Calculations on ordered PbSe₀.₈Te₀.₂ (R3̄m) (8 GPa) with r²SCAN yield a volume per atom of 26.9 Å³ per atom.
Calculations on BiSbTe3 (P2/m) (at 0.5 GPa) with r2SCAN+D4 yield a volume per atom of 33.6 Å³ per atom.
Measurements on Ba2SnO4 (I4/mmm) find a volume of 16.17 Å³/atom (diffraction). Calculations on Ba2SnO4 (Pbam) with HSE12 yield a volume per atom of 16.6 Å³ per atom.
Calculations on ordered GaP₀.₆As₀.₄ (Cm) (2 GPa) with PBEsol yield a volume per atom of 20.6 Å³ per atom.